Computed values

| Formula | Space group | System | Method | Result | experiment |
|---|---|---|---|---|---|
| KSr2AsBr2 | P-6m2 | - | PET-MAD-S 1.6 (machine-learned potential) | frequency of the lowest Γ-point optical mode (negative values denote imaginary frequencies) 51.86 cm-1 | - |
| PdCu3InBi | P-6m2 | - | PET-MAD-S 1.6 (machine-learned potential) | frequency of the lowest Γ-point optical mode (negative values denote imaginary frequencies) -50.30 cm-1 | - |
| Si8C7Ge | P3m1 | - | GFN1-xTB (tight binding) | frequency of the lowest Γ-point optical mode (negative values denote imaginary frequencies) 33.38 cm-1 | - |
| Ti2N2O | Cmc21 | - | MACE-MPA-0 (machine-learned potential) | frequency of the lowest Γ-point optical mode (negative values denote imaginary frequencies) 79.71 cm-1 | - |
| GaAl5N3As3 | P3m1 | - | PET-OMat-S (machine-learned potential) | frequency of the lowest Γ-point optical mode (negative values denote imaginary frequencies) 50.04 cm-1 | - |
| RuNbO4 | I-4m2 | - | SevenNet-l3i5 (machine-learned potential) | frequency of the lowest Γ-point optical mode (negative values denote imaginary frequencies) -60.67 cm-1 | - |
| ordered Ga0.75Al0.25As | Amm2 | - | MACE-MPA-0 (machine-learned potential) | frequency of the lowest Γ-point optical mode (negative values denote imaginary frequencies) 60.09 cm-1 | - |
| CuAlCr4S8 | F-43m | +1.5% biaxial strain in the (001) plane | CHGNet 0.3.0 (machine-learned potential) | frequency of the lowest Γ-point optical mode (negative values denote imaginary frequencies) 84.58 cm-1 | - |
| Cd3Hg2S3Se2 | R3m | - | Stillinger-Weber (force field) | frequency of the lowest Γ-point optical mode (negative values denote imaginary frequencies) 35.36 cm-1 | - |
| YSc2N3 | C2/m | +1.5% biaxial strain in the (001) plane, other dimensions held | MACE-MPA-0+D3(BJ) (machine-learned potential) | frequency of the lowest Γ-point optical mode (negative values denote imaginary frequencies) 164.0 cm-1 | - |
| gamma titanium aluminide | - | +2% uniaxial strain along [100], other dimensions held | DFT-PBE | frequency of the lowest Γ-point optical mode (negative values denote imaginary frequencies) 255.9 cm-1 | - |
| ScCuS2 | P3m1 | at 1.5 GPa | DFT-PBE | frequency of the lowest Γ-point optical mode (negative values denote imaginary frequencies) 101.7 cm-1; ⟨ε∞⟩ 10.53; isotropically averaged refractive index n(λ → ∞) 3.245 | - |
| PbHfO2S | P4/mmm | at 6 GPa | DFT-PBEsol | frequency of the lowest Γ-point optical mode (negative values denote imaginary frequencies) -119.4 cm-1 | - |
| cubic perovskite rubidium zinc fluoride | Pm-3m | - | DFT-r2SCAN | frequency of the lowest Γ-point optical mode (negative values denote imaginary frequencies) 124.4 cm-1; ⟨ε∞⟩ 2.397; isotropically averaged refractive index n(λ → ∞) 1.548; optical anisotropy Δn (ne − no) 0.000 | refractive index 1.508 (powder, at 589 nm, grain immersion) |
| LuSi2TaO8 | I-4m2 | on the lattice of LaSi2TaO8 | MACE-MPA-0 (machine-learned potential) | frequency of the lowest Γ-point optical mode (negative values denote imaginary frequencies) 120.3 cm-1 | - |
| FeCoPt2 | Cmmm | - | PET-OMat-S (machine-learned potential) | frequency of the lowest Γ-point optical mode (negative values denote imaginary frequencies) 52.33 cm-1 | - |